Simulation summary

Q: What does OFR2 give for tetragonal Pt₃Y₂Ca (space group P4/mmm, No. 123) (on the lattice of CaSc2Pt3)?
A: The computed band-gap energy is 0.00 eV.

Task: estimate the N12-SX result for rhombohedral lead hafnium oxide (PbHfO₃) (space group R3m, No. 160).
Answer: computed band-gap energy 4.33 eV
In experiments on PbHfO3 (perovskite, Pbam), the band gap is 3.4 eV (optical measurement).

Task: estimate the DFT-HSE06 result for orthorhombic Ti₃NbSi₂Ge₂ (space group Pmmm, No. 47).
Answer: computed band-gap energy 0.00 eV

Task: estimate the DFT-r2SCAN result for monoclinic lead(II) zirconate (PbZrO₃) (space group P2₁/m, No. 11).
Answer: computed band-gap energy 3.33 eV

Q: What does DFT-HSE06 give for cubic PdTiGe (space group F4̄3m, No. 216)?
A: The computed band-gap energy is 1.00 eV.

Q: What does r²SCAN+D3(BJ) give for monoclinic InBi₂SbTe₆ (space group Cm, No. 8)?
A: The computed band-gap energy is 0.48 eV.

Task: estimate the DFT-r2SCAN result for Sc2LiGa (space group I4/mmm).
Answer: computed band-gap energy 0.00 eV

Q: What does WC give for orthorhombic palladium diantimonide (PdSb₂) (space group Pnnm, No. 58) (+2.4% uniaxial strain along [010], other dimensions held)?
A: The computed band-gap energy is 0.00 eV.
Experiment gives unstrained PdSb2 (Pa-3) a band gap of 0 eV (a metal, no gap).

Task: estimate the GW (G0W0 from PBEsol) result for monoclinic NaC₂S₂ (space group C2/m, No. 12).
Answer: computed band-gap energy 2.38 eV

Task: estimate the DD-PBE0 result for FrRb2TaO4 (space group I-42m) (+2% biaxial strain in the (001) plane).
Answer: computed band-gap energy 6.56 eV

Q: What does DFT-PBEsol give for tetragonal CoFe₂Mn (space group I4/mmm, No. 139) (remark: doubtful)?
A: The computed band-gap energy is 0.00 eV.

Q: What does HISS give for AlB2-type yttrium diboride?
A: The computed band-gap energy is 0.00 eV.
Measurements on it find a band gap of 0 eV (metallic, no gap).

Task: estimate the DFT-PBEsol result for orthorhombic RuNb₂ (space group Fmmm, No. 69).
Answer: computed band-gap energy 0.00 eV

Task: estimate the vdW-DF-cx result for rhombohedral cesium bromodichloride (CsBrCl₂) (space group R3̄m, No. 166).
Answer: computed band-gap energy 2.12 eV

Q: What does DFT-HSE06 give for Li2BaSbP (space group I4mm) (on the lattice of Li2BaAsP)?
A: The computed band-gap energy is 0.48 eV.

Task: estimate the r²SCAN+rVV10 result for CdZn3S2Se2 (space group R3m) (on the lattice of MgZn3S2Se2).
Answer: computed band-gap energy 1.35 eV

Task: estimate the HSEsol+SOC result for trigonal Ta₂CN (space group P3̄m1, No. 164).
Answer: computed band-gap energy 0.00 eV

Q: What does DFT (LDA) give for tetragonal In₂SnGeN₄ (space group I4̄2m, No. 121)?
A: The computed band-gap energy is 0.00 eV.

Task: estimate the DFT (LDA) result for monoclinic scandium orthoaluminate (ScAlO₃) (space group P2₁/m, No. 11).
Answer: computed band-gap energy 4.95 eV

Q: What does DFT (LDA) give for trigonal arsenious oxide (As₂O₃) (space group P31c, No. 159) (at 2.5 GPa)?
A: The computed band-gap energy is 2.62 eV.
Experimentally, As2O3 (monoclinic, P21/c) at ambient pressure has a band gap of 4.0 eV.

Q: What does DFT-HSE06 give for cubic ZnCuNiZr (space group F4̄3m, No. 216) (on the lattice of TiNiCuZn)?
A: The computed band-gap energy is 0.00 eV.

Task: estimate the AM05 result for B20 nickel monosilicide (-3% biaxial strain in the (001) plane, other dimensions held).
Answer: computed band-gap energy 0.00 eV
As measured, unstrained NiSi (Pnma) has a band gap of 0 eV (a metal, no gap).

Q: What does HISS give for Sc2AgCu (space group Cmcm)?
A: The computed band-gap energy is 0.00 eV.

Task: estimate the DFT-HSE06 result for triclinic ScInLi₂Se₃S (space group P1, No. 1).
Answer: computed band-gap energy 3.25 eV